Calculated properties

According to HSE06@PBE, Ga₂AlN₃ (space group I-4m2) has a theoretical lowest direct bandgap of 3.761 eV. Experimentally, Ga2AlN3 (alloy, P63mc) has a band gap of 4.09 eV (film, photoluminescence peak).

At the HSE06@PBE level, InBr (space group Cmcm) shows a theoretical lowest direct bandgap of 1.498 eV. When InBr (Cmcm) is measured, the smallest direct gap is 2.33 eV (2 K, polarised reflection).